We ran DFT-PBEsol on hexagonal niobium disilicide and found that its cell volume per atom is 14.4 Å3/atom. In experiments on it, the volume is 14.60 Å³/atom (diffraction).

When MoSi2-type Au2Al (I4/mmm) is calculated with MACE-MPA-0 (machine-learned potential), the cell volume per atom is 16.9 Å3/atom.

When Se3S (Im-3m) is calculated with PET-OMat-S (machine-learned potential), the cell volume per atom is 21.3 Å3/atom.

When rock salt lead selenide is calculated with PET-MAD-S 1.6 (machine-learned potential), the cell volume per atom is 29.6 Å3/atom. Experimentally, it has a volume of 28.67 Å³/atom (298 K, diffraction).

We ran WC on HZO (HfZrO4) (Pban) and found that its cell volume per atom is 11.0 Å3/atom.

We ran GFN1-xTB (tight binding) on Ga4P3As (Amm2) and found that its cell volume per atom is 22.8 Å3/atom.

We ran DFT-PBE on Li2MnFeAs2O8 (Pmc21) (remark: not the ground state) and found that its cell volume per atom is 11.7 Å3/atom.

When 3C-germanium carbide is calculated with DFT-PBE, the cell volume per atom is 12.2 Å3/atom.